Computed values

Crystal  Symmetry  Case  Functional  Remark  Highest phonon wavenumber at q = 0 (without LO–TO splitting) [cm-1]  lab value
CuAg  P$\bar{6}$m2, No. 187  -  SevenNet-0 (machine-learned potential)  without LO-TO splitting  200  -
Si$_{5}$C$_{3}$Ge$_{2}$  I$\bar{4}$m2, No. 119  -  DFT-r2SCAN  without LO-TO splitting  706  -
Ba$_{3}$OS$_{2}$  P$\bar{3}$m1, No. 164  uniaxial [1$\bar{1}$00] strain of +2.4%  DFT-r2SCAN  without LO-TO splitting  298  -
V$_{6}$Mo$_{3}$ZnSn$_{2}$  Immm, No. 71  at the lattice parameters of V$_{6}$Mo$_{3}$Al$_{2}$Zn  DFT-r2SCAN  without LO-TO splitting  304  -
Ta$_{4}$Nb$_{2}$C$_{3}$  P3m1, No. 156  -  PET-OMAD-S (machine-learned potential)  without LO-TO splitting  660  -
YPdZnGe2  I-4m2  -  DFT-PBEsol  without LO-TO splitting  280  -
ScI3  R-3  +3% biaxial strain in the (0001) plane  r2SCAN+D3(BJ)  without LO-TO splitting  245  -
Zr2CN4  P-3m1  -  PET-MAD-S 1.6 (machine-learned potential)  without LO-TO splitting  2076  -
AgZn2GaSe4  I-42m  +1.2% uniaxial strain along [110]  DFT-HSE06  without LO-TO splitting  249  -
CoPt$_{3}$Al$_{4}$  R3, No. 146  4.5 GPa  PET-OMat-S (machine-learned potential)  without LO-TO splitting  376  -
Be$_{2}$SrAs$_{2}$  P$\bar{3}$m1, No. 164  -  DFT-HSE06  without LO-TO splitting  474  -
monoclinic CaHfNa₂Te₄  P2/m  ε_biax = -2.4% in the (001) plane  PET-OMAD-S (machine-learned potential)  without LO-TO splitting  211  -
NbAgCu4  F-43m  -  SevenNet-0 (machine-learned potential)  without LO-TO splitting  318  -
ZrRhPdCu  Pmmm, No. 47  -  PET-OMat-S (machine-learned potential)  without LO-TO splitting  211  -
FeCu$_{2}$Ga$_{4}$  I4/mmm, No. 139  at the lattice parameters of FeCu$_{2}$Al$_{4}$  DFT-HSE06  without LO-TO splitting  298  -
K2Li2SeTe  P4mm  -1.2% uniaxial strain along [110]  PET-OMat-S (machine-learned potential)  without LO-TO splitting  339  -
Li2YBiTe4  P2/m  -  PET-MAD-S 1.6 (machine-learned potential)  without LO-TO splitting  201  -
B20 RuGe  P213  -  DFT-HSE06  without LO-TO splitting  308  -
AgSn$_{4}$  Ccce, No. 68  -  DFT-PBEsol  without LO-TO splitting  149  -
SrCO$_{3}$  R3m, No. 160  uniaxial [1$\bar{1}$00] strain of -1%  MACE-MPA-0 (machine-learned potential)  without LO-TO splitting  1393  unstrained SrCO3 (Pnma): highest zone-centre phonon 1546 cm⁻¹ (298 K, Raman spectroscopy)
MnAl  P4/mmm, No. 123  5 GPa  DFT-r2SCAN  doubtful; without LO-TO splitting  333  -
AlB2-type CrB$_{2}$  P6/mmm, No. 191  (11$\bar{2}$0) biaxial strain, ε = +2.25%  DFT-r2SCAN  without LO-TO splitting  888  -
ordered Zr$_{0.5}$Ti$_{0.5}$Ge  P2/m, No. 10  -  DFT-HSE06  without LO-TO splitting  276  -
Pb$_{3}$Sn$_{2}$S$_{4}$Se  R3m, No. 160  (0001) biaxial strain, ε = -0.8%  DFT-PBEsol  without LO-TO splitting  233  -
MgY$_{3}$O  Pm$\bar{3}$m, No. 221  -  DFT (LDA)  without LO-TO splitting  391  -
Nb$_{3}$TiC$_{2}$N$_{2}$  Pmm2, No. 25  -  PET-OMat-S (machine-learned potential)  without LO-TO splitting  692  -
sodalite-type Ca$_{4}$Al$_{6}$O$_{13}$  -  -  HSE12s  without LO-TO splitting  889  -
ScTi$_{2}$Zn$_{6}$  P6/mmm, No. 191  -  DFT-PBEsol  without LO-TO splitting  261  -
ZrNiCuAl  F-43m  -  DFT-PBEsol  without LO-TO splitting  278  -
LiCa$_{2}$AgBr$_{6}$  R3, No. 146  uniaxial [1$\bar{1}$00] strain of +1.5%  DFT-r2SCAN  without LO-TO splitting  226  -
SrS$_{3}$  Aea2, No. 41  -  DFT-r2SCAN  without LO-TO splitting  483  -
MgTi$_{2}$Zr  P4mm, No. 99  -  DFT-PBEsol  without LO-TO splitting  270  -